DFT results

Crystal & Space group & System & Method & Remark & Computed band gap [eV] & lab value \\
\hline
Cs₂Sb & Pnma & - & HISS & - & 0.88 & - \\
AgHfZr₄ & P4/mmm & - & HSE06 & - & 0.00 & - \\
perovskite YGaO3 & Pnma & - & HSE06 & - & 5.80 & - \\
WZr₅ & P1̄ & - & r2SCAN & - & 0.00 & - \\
CrIr & P4/mmm & - & HSE06 & - & 0.00 & - \\
Au₂Pd₆Pt(100) surface & C2/m & 16.7-Å-thick slab & HSE06 & - & 0.00 & - \\
F₆ReSr(110) surface & Fm3̄m & 9.2-Å-thick slab & HSE06 & - & 1.91 & - \\
avogadrite (BF₄K) & - & (100) surface plane, 8.6-Å-thick slab & HSE06 & - & 9.35 & - \\
Ba₂MoO₄ & I4/mmm & - & HSE06 & doubtful: a missing or small moment may come from starting with too little spin, or none & 0.00 & - \\
Nb₄Ti₄Zn(100) surface & I4/mmm & 9.4-Å-thick slab & HSE06 & - & 0.00 & - \\
La₃Mn₂N₅(100) surface & Immm & 3.6-Å-thick slab & HSE06 & not the ground state; doubtful & 0.44 & - \\
CuMg₅ & - & slab model of the (101̄0) surface, thickness ≈ 9 Å, indexed as {11-20} in the underlying hexagonal cell, Ag substituted for the outermost Mg & HSE06 & - & 0.00 & - \\
P₄S₃Se₃ & P2₁ & - & mBJ & - & 2.75 & - \\
GdNbO4 & I41/a & (101) surface, 9.4 Å film & HISS & doubtful: the cells may differ in a second way, such as a distortion that only some of them made, so their differences needn't come from the stated change & 5.87 & bulk GdNbO4 (monoclinic fergusonite, C2/c): band gap 4.93 eV (powder, UV-vis diffuse reflectance) \\
C14 Ir₂Mg(101̄0) surface & - & 4.5-Å-thick slab & r2SCAN & - & 0.00 & - \\
Au₅Cu₄(001) surface & I4/mmm & 3.6-Å-thick slab & HSE06 & - & 0.00 & - \\
MoRh5Ga4 & P4/mmm & (110) surface, 8.1 Å film & HSE06 & - & 0.00 & - \\
Co2ZnSn4 & R-3m & (10-11) surface, 3.6 Å film & BLYP & - & 0.00 & - \\
LuSc3In2F14 & Imm2 & - & HSE06 & - & 4.97 & - \\
GeNTi₂(112̄0) surface & R3̄m & 4.5-Å-thick slab & PBEsol+DMFT & - & 0.00 & - \\
Al₃Sc₂Zn(101̄0) surface & P6₃/mmc & 9.2-Å-thick slab & SG4 & - & 0.00 & - \\
MgCd3Zn2S6 & Cm & - & HSE06 & - & 2.71 & - \\
Na₅O₅Sb & C2/m & - & PBEsol+D3 & - & 1.86 & - \\
CGaHfTa(101̄0) surface & P3̄m1 & 13.7-Å-thick slab & HSE12s & - & 0.00 & - \\
AgIn₄Zr₅(101) surface & P4/mmm & 9.2-Å-thick slab & PBEsol & - & 0.00 & - \\
Mg₃MnO₄(100) surface & I4/mmm & 8.5-Å-thick slab & HSE06 & not the ground state & 1.86 & - \\
Ga₃NPSb & P3m1 & - & PBEsol & - & 0.00 & - \\
Ba₂Br₂HgO₂(010) surface & C2/m & 6.4-Å-thick slab & HSE06 & - & 4.09 & - \\
LiScTe₂ & Pnnm & - & MS0 & - & 0.86 & - \\
Co₄Ni₂Pd₅Pt & P1 & - & HSE06 & - & 0.00 & - \\
GaInS₂(100) surface & C2/c & 11.7-Å-thick slab & HISS & - & 0.43 & - \\
Ge₃Mn₂PdSc₃(010) surface & Amm2 & 11.3-Å-thick slab & HSE06 & not the ground state & 0.00 & - \\